DFT results

orthorhombic Al₂B₂W (space group #44) by PBEsol -> volume 12 Å³ per atom
tetragonal hafnia (space group #137), (001) in-plane biaxial strain of -3%, no out-of-plane cell relaxation by MACE-MPA-0 (machine-learned potential) -> strain-induced change in total energy 40.41 meV/atom, half-trace of the in-plane stress tensor (compression negative) -20.50 GPa
PbSrZr2O6 (space group P4mm) by HSE06 -> calculated bandgap 4.3 eV
tetragonal Co₃Fe₄Rh (space group #123), ε_biax = -3.6% in the (001) plane by PBEsol -> density of states within about 0.2 eV of the Fermi energy 0.884 states/eV per atom, spin polarization near the Fermi level -57.80 %, maximum local spin moment 2.764 Bohr magnetons, strain-induced change in total energy 17.79 meV/atom, half-trace of the in-plane stress tensor (compression negative) -5.516 GPa
rhombohedral CoNiW₄ (space group #166), 6 GPa by PBEsol -> total magnetic moment per atom 0.1 μB per atom
monoclinic S₄Se₄Sn₃Ti (space group #8) by PET-OMAD-S (machine-learned potential) (remark: without LO-TO splitting) -> ω_max(Γ) 321 1/cm
orthorhombic C₂VW (space group #25), ε_biax = -2.25% in the (100) plane by revPBE -> density of states within about 0.2 eV of the Fermi energy 0.721 states/eV per atom, Fermi velocity averaged over the Fermi surface 3.078 10⁵ m/s, strain-induced change in total energy 21.93 meV/atom, half-trace of the in-plane stress tensor (compression negative) -16.25 GPa
monoclinic La₄OS₅ (space group #8), ε_biax = -2.4% in the (001) plane by SevenNet-0+D3(BJ) (machine-learned potential) -> volume 25 Å³ per atom
Cs2TeI6 (space group Fm-3m) by PBEsol -> a-axis lattice constant 11.60 Å, ρ_calc 4.917 g/cc, avg. NN distance rNN 3.193 Å [lab value: a = 11.7 Å, density 4.7 g/cm³ (cubic)]
wurtzite zinc(II) oxide (space group #186), +0.5% axial strain in the [112̄0] direction by PBEsol -> calculated bandgap 0.7 eV [lab value: unstrained ZnO (P63mc): band gap 3.35 eV (300 K)]
tetragonal HfO₈Ti₂V (space group #115) by optB88-vdW -> density of states within about 0.4 eV of the Fermi energy 0.252 states/eV per atom, spin polarization near the Fermi level 87.39 %, maximum local spin moment 0.904 Bohr magnetons
Ru2GeSi (space group P21) by MACE-MPA-0 (machine-learned potential) -> lowest zone-center optical phonon frequency (negative if imaginary) 122.0 1/cm
orthorhombic GeSiVZr (space group #25) by PBE -> calculated bandgap 0.0 eV
ZrN (space group P63/mmc), +0.8% biaxial strain in the (0001) plane by PBEsol (remark: without LO-TO splitting) -> ω_max(Γ) 638 1/cm
rutile cupric fluoride (space group #136) by PBE -> calculated bandgap 0.0 eV
dolomite-type SrB2SnO6 (space group R-3) by HSEsol -> calculated bandgap 5.3 eV